PBE+D3(BJ) run on MgH₄ZnO₄ [P2/m, No. 10], -2.4% (100) biaxial strain finished: cell parameter a = 4.629 Å, unit-cell parameter b = 3.107 Å, c-axis lattice parameter = 5.376 Å, mass per unit volume = 3.388 g/cm^3, average distance from each atom to its closest neighbor = 1.195 Å, maximum distance from H to its first-shell neighbors = 0.972 Å
PBE+U run on RbV₃P₅O₁₉ [P1, No. 1] finished: cell parameter a = 6.364 Å, unit-cell parameter b = 8.496 Å, c-axis lattice parameter = 8.508 Å
PBE run on In5AlP6 [P-4m2], +2.4% uniaxial strain along [001] finished: cell parameter a = 4.123 Å, c-axis lattice parameter = 18.07 Å, mass per unit volume = 4.253 g/cm^3, average distance from each atom to its closest neighbor = 2.541 Å, shortest In nearest-neighbour distance = 2.576 Å, maximum distance from In to its first-shell neighbors = 2.586 Å
PBE+U run on SrNi2Cr2O8 [P1] finished: cell parameter a = 5.035 Å, unit-cell parameter b = 5.040 Å, c-axis lattice parameter = 7.798 Å
PBE run on ZnSiO₃ [Ibam, No. 72], initial space group: Ibam finished: cell parameter a = 9.453 Å, unit-cell parameter b = 11.01 Å, c-axis lattice parameter = 5.526 Å, mass per unit volume = 3.268 g/cm^3, average distance from each atom to its closest neighbor = 1.700 Å, shortest Zn nearest-neighbor distance = 1.959 Å [observed: ZnSiO3 (ilmenite, R-3): density = 5.253 g/cm³ (X-ray density, powder X-ray diffraction)]
PBEsol run on SrSn2As2 [R-3m], -0.8% biaxial strain in the (0001) plane finished: cell parameter a = 4.186 Å, c-axis lattice parameter = 26.59 Å, mass per unit volume = 5.864 g/cm^3, average distance from each atom to its closest neighbor = 2.842 Å, shortest Sn nearest-neighbour distance = 2.775 Å, maximum distance from Sn to its first-shell neighbors = 2.775 Å [observed: unstrained SrSn2As2 (R-3m): a = 4.204, c = 26.726 Å (diffraction)]
r2SCAN run on HfZrTi₂O₈ (hafnium zirconium titanium oxide) [Cm, No. 8], uniaxial [010] strain of -2% finished: cell parameter a = 12.82 Å, unit-cell parameter b = 3.792 Å, c-axis lattice parameter = 6.801 Å, mass per unit volume = 5.195 g/cm^3, average distance from each atom to its closest neighbor = 1.898 Å, shortest Ti nearest-neighbour distance = 1.749 Å
r2SCAN run on HfZr₂GeO₈ [Amm2, No. 38], at a pressure of 6 GPa finished: cell parameter a = 3.552 Å, unit-cell parameter b = 6.840 Å, c-axis lattice parameter = 10.49 Å, mass per unit volume = 7.316 g/cm^3, average distance from each atom to its closest neighbor = 1.953 Å, shortest Zr nearest-neighbour distance = 1.919 Å
LDA run on In₂Al₃As₅ (indium aluminum arsenide) [R3m, No. 160], +3% (0001) biaxial strain finished: cell parameter a = 4.218 Å, c-axis lattice parameter = 49.40 Å, mass per unit volume = 4.485 g/cm^3, average distance from each atom to its closest neighbor = 2.498 Å, shortest Al nearest-neighbour distance = 2.432 Å, maximum distance from Al to its first-shell neighbors = 2.538 Å
PBEsol run on delta-WN [P-6m2], -0.8% biaxial strain in the (0001) plane finished: cell parameter a = 2.820 Å, c-axis lattice parameter = 2.901 Å, mass per unit volume = 16.44 g/cm^3, average distance from each atom to its closest neighbor = 2.181 Å, shortest W nearest-neighbour distance = 2.181 Å, maximum distance from W to its first-shell neighbors = 2.181 Å [observed: unstrained WN (hexagonal, P-6m2): density = 15940 kg/m³; unstrained WN (simple hexagonal, P-6m2): a = 2.893, c = 2.826 Å (298 K)]
LDA run on GeSiO₄ [I4₁md, No. 109] finished: cell parameter a = 6.044 Å, c-axis lattice parameter = 5.552 Å, mass per unit volume = 5.395 g/cm^3, average distance from each atom to its closest neighbor = 1.782 Å
PBE run on MgZn₃O₄ (magnesium zinc oxide) [Cm, No. 8], +1.5% (001) biaxial strain finished: cell parameter a = 12.14 Å, unit-cell parameter b = 3.342 Å, c-axis lattice parameter = 5.628 Å, mass per unit volume = 4.738 g/cm^3, average distance from each atom to its closest neighbor = 2.002 Å, shortest O nearest-neighbour distance = 1.993 Å